CrMnPGe (space group P3m1) | PET-OMat-S (machine-learned potential) (remark: not the ground state) | atomic volume 13.0 Å^3/atom
zinc selenide, under uniaxial strain of +1% in the [111] direction | DFT-PBE | atomic volume 24.5 Å^3/atom [lab value: unstrained ZnSe (F-43m): volume = 22.55 Å³/atom (diffraction)]
potassium tantalate (space group Cmcm) | MACE-MPA-0 (machine-learned potential) | atomic volume 20.5 Å^3/atom [lab value: KTaO3 (Pm-3m): volume = 12.69 Å³/atom (298 K, diffraction)]
fluorite-type PtSn<sub>2</sub> (space group Fm-3m) | rev-vdW-DF2 | atomic volume 23.9 Å^3/atom [lab value: volume = 22.19 Å³/atom (diffraction)]
Ga<sub>2</sub>LuAlO<sub>6</sub> (space group R3) | SevenNet-0 (machine-learned potential) | atomic volume 10.5 Å^3/atom
TaNbAl10 (space group P312), +2.25% biaxial strain in the (0001) plane | DFT-r2SCAN | atomic volume 16.4 Å^3/atom
TiW<sub>4</sub>Ru<sub>5</sub> (space group P4/mmm) | PET-MAD-S 1.6 (machine-learned potential) | atomic volume 14.7 Å^3/atom
InGa<sub>3</sub>P<sub>4</sub> (space group Cm), (100) plane strained biaxially by +1.2% | GFN1-xTB (tight binding) | atomic volume 23.5 Å^3/atom
Cd<sub>3</sub>HgS<sub>4</sub> (space group P3m1) | PET-OMAD-S (machine-learned potential) | atomic volume 24.9 Å^3/atom
Ga<sub>3</sub>InSb<sub>4</sub> (space group R3m) | DFT-PBEsol | atomic volume 30.1 Å^3/atom
LaYLu<sub>2</sub>O<sub>6</sub> (space group Pm) | DFT-PBEsol | atomic volume 13.6 Å^3/atom
Rh<sub>2</sub>Sn (space group Pnma), under uniaxial strain of -1% in the [010] direction | PET-OMat-S (machine-learned potential) | atomic volume 16.1 Å^3/atom [lab value: unstrained Rh2Sn (Pnma): volume = 15.94 Å³/atom (diffraction)]
hexagonal LiZnSb (space group P63mc) | PET-OMAD-S (machine-learned potential) | atomic volume 19.7 Å^3/atom
LiZnP (space group F-43m), +1.5% uniaxial strain along [110] | DFT-PBEsol | atomic volume 15.4 Å^3/atom [lab value: unstrained LiZnP (F-43m): volume = 16.08 Å³/atom (diffraction)]
HfPbSi2O8 (space group I-4m2) | MACE-MPA-0 (machine-learned potential) | atomic volume 11.6 Å^3/atom
Ba2CaMoO6 (space group I4/m) | vdW-DF-C09 | atomic volume 14.6 Å^3/atom [lab value: Ba2CaMoO6 (Fm-3m): volume = 14.71 Å³/atom (diffraction)]
Pt<sub>3</sub>Zn<sub>7</sub> (space group Im-3m) | DFT-PBEsol | atomic volume 16.7 Å^3/atom
Mn<sub>2</sub>CrCP (space group Cmcm) | DFT-PBE | atomic volume 10.6 Å^3/atom
ordered In₀.₂₅Ga₀.₂₅Al₀.₅N (space group I4̄) | DFT-PBE | atomic volume 12.1 Å^3/atom
ordered In₀.₁Ga₀.₁Al₀.₈P (space group Cm) | DFT-PBE | atomic volume 21.4 Å^3/atom
GaAlB<sub>2</sub>P<sub>4</sub> (space group Pmm2) | rev-vdW-DF2 | atomic volume 16.4 Å^3/atom
CoCuPt (space group P63/mmc) | DFT-PBE | atomic volume 13.3 Å^3/atom
SnPt2S6 (space group P-31m), -1% biaxial strain in the (0001) plane | PBE+D3(BJ) | atomic volume 20.1 Å^3/atom
M'-YTaO4 (space group P2/c), at 7.5 GPa | SevenNet-l3i5 (machine-learned potential) | atomic volume 12.0 Å^3/atom [lab value: YTaO4 (P2/c) at ambient pressure: volume = 12.25 Å³/atom (diffraction)]